hcp Ir (space group P63/mmc)
functional: PBE
cell parameter a: 2.750 Å
lattice parameter c: 4.453 Å
theoretical density: 21.88 g/cm3
mean NN distance: 2.735 Å
closest atom–atom distance: 2.735 Å
observed: Ir (Fm-3m): density = 22.41 g/cm³ (293 K)

TiMoRe$_{2}$ (space group Fm-3m, no. 225)
functional: PET-OMat-S (machine-learned potential)
ΔH$_{f}$: -0.3 eV atom⁻¹

ordered Sr$_{2}$AlTa$_{0.5}$Nb$_{0.5}$O$_{6}$ (space group I4/mmm, no. 139)
functional: r2SCAN
remark: doubtful
harmonic average of the effective mass of holes over crystal directions: 1.369 m₀

Si4GeC (space group Pm)
functional: PET-MAD-S 1.6 (machine-learned potential)
mean atomic volume: 17 Å³ per atom

PdSb2 (space group Pa-3), (001) surface, 9.8 Å film
functional: PBE
surface formation energy: 0.5 J/m2

SrCuSb (space group P63/mmc)
functional: PBEsol
remark: doubtful
density of states within about 0.4 eV of the Fermi energy: 0.096 states/eV per atom

Co$_{2}$PtAl (110) surface (space group Pmmm, no. 47), thickness t = 4.3 Å
functional: SevenNet-l3i5 (machine-learned potential)
surface formation energy: 1.9 J/m2

HInO$_{2}$ (100) surface (space group Pmn2$_{1}$, no. 31), thickness t = 10.0 Å
functional: HSE06@PBE
calculated minimum vertical band gap: 3.114 eV
observed: HInO2 (Pmn21): optical gap = 3.7 eV (at an unstated temperature, by diffuse reflectance, on a powder)